First-principles data

ZrSSe in C2/m
functional: PBE+D3(BJ)
D_calc: 4.835 g cm⁻³
average nearest-neighbor distance: 2.588 angstrom
unit cell dimension a: 13.35 angstrom
lattice constant b: 3.686 angstrom
cell length c: 6.378 angstrom
lattice angle β of the conventional cell: 117.7 degrees

orthorhombic BaTiO3
functional: DFT (PBEsol)
calculated minimum vertical band gap: 2.479 eV
experiment: BaTiO3 (tetragonal, P4mm): smallest direct gap 3.05 eV (single crystal, 298 K, from k^2 extrapolation, optical absorption edge)

intermetallic Mg6AuCu in P4/mmm
functional: DFT (PBEsol)
atomic volume: 18.5 Å3/atom

intermetallic MnFePd3Ni3 in Pmm2
functional: DFT (PBEsol)
unit cell dimension a: 3.697 angstrom
lattice constant b: 3.725 angstrom
cell length c: 7.279 angstrom
D_calc: 10.04 g cm⁻³
average nearest-neighbor distance: 2.564 angstrom

MgNbOs2C4 in P4mm
functional: DFT (PBE)
N(E) within ~0.2 eV of EF: 0.310 states/eV per atom

manganese telluride (MnTe) in P63/mmc, +1.5% (11-20) biaxial strain, out-of-plane dimension fixed
functional: PBE+rVV10L
magnetization M: 0.00 μB per atom

δ-TiN
functional: revPBE
atomic volume: 9.8 Å3/atom
experiment: volume 9.49 Å³/atom (diffraction)

lead mercury zinc selenide (Pb6HgZnSe8) in P2/m, -1.2% isotropic strain within the (001) plane
functional: DFT (PBE)
unit cell dimension a: 7.520 angstrom
lattice constant b: 4.375 angstrom
cell length c: 14.54 angstrom
D_calc: 7.662 g cm⁻³
average nearest-neighbor distance: 2.777 angstrom
minimum first-shell coordination distance d_min of Hg: 2.547 angstrom

KNbO3 in P4mm
functional: B3LYP
calculated bandgap energy: 3.25 eV

PtNi3SiGe3 in Pm, -1% biaxial strain in the (001) plane
functional: SCAN
N(E) within ~0.2 eV of EF: 0.300 states/eV per atom

Ge3SiO8 in P2/m
functional: r2SCAN meta-GGA
D_calc: 5.782 g cm⁻³
average nearest-neighbor distance: 1.835 angstrom
unit cell dimension a: 4.354 angstrom
lattice constant b: 2.827 angstrom
cell length c: 8.726 angstrom
lattice angle β of the conventional cell: 90.36 degrees

calcium silicide (CaSi2) in I4/mmm
functional: DFT (PBE)
calculated bandgap energy: 0.00 eV
experiment: CaSi2 (Cc type, tetragonal): band gap 0 eV (a metal, no gap)

Cd2Zn3S3Se2 in R3m, +1.6% (0001) biaxial strain, out-of-plane dimension fixed
functional: Stillinger-Weber (force field)
strain energy Es: 6.070 meV/atom
average in-plane stress (σxx + σyy)/2 (tensile > 0): 2.588 GPa

HfZr2C2N in P3m1
functional: PW91
N(E) within ~0.2 eV of EF: 0.170 states/eV per atom

trigonal LiNbO3, -1% axial strain in the [11-20] direction
functional: HSE06@PBE
calculated minimum vertical band gap: 5.445 eV
experiment: unstrained LiNbO3 (R3c): smallest direct gap 3.9 eV (single crystal, 298 K, direct transition)

intermetallic CoAg2Cu in P2/m, +0.8% isotropic strain within the (010) plane
functional: DFT (PBEsol)
N(E) within ~0.2 eV of EF: 0.902 states/eV per atom
average electron speed at the Fermi level: 3.030 10⁵ m/s
spin polarization near the Fermi level: -67.47 %
maximum atom-resolved spin moment: 1.700 Bohr magnetons
strain energy Es: 1.061 meV/atom

YCd4AsO4 in P4/mmm
functional: HSE06 hybrid DFT
calculated bandgap energy: 0.62 eV

intermetallic Mo3Ni in Pm-3m
functional: EAM (force field)
remark: without LO-TO splitting
ω_max(Γ): 199 cm-1

indium gallium nitride (In5GaN6) in P3m1
functional: PBEsol+D3(BJ)
remark: doubtful: it includes the strain energy of another functional's geometry
E_f: -0.12 eV/atom

zincblende GaP in F-43m
functional: GW (G₀W₀@PBE)
calculated bandgap energy: 2.25 eV
experiment: band gap 2.26 eV (approximate)

costibite CoSbS, -3% (100) biaxial strain, out-of-plane dimension fixed
functional: DFT (PBEsol)
strain energy Es: 33.32 meV/atom
average in-plane stress (σxx + σyy)/2 (tensile > 0): -11.45 GPa

intermetallic FePt2Co in Pmmm
functional: PET-OMat-S (machine-learned potential)
bulk elastic modulus: 69 GPa

Li2CaGeO4 in I-42m, -1.5% biaxial strain in the (001) plane, other dimensions held
functional: GW (G₀W₀@PBE)
calculated minimum vertical band gap: 6.923 eV

niobium aluminum nitride (NbAlN2) in P3m1
functional: MS2
N(E) within ~0.2 eV of EF: 0.444 states/eV per atom
average electron speed at the Fermi level: 3.080 10⁵ m/s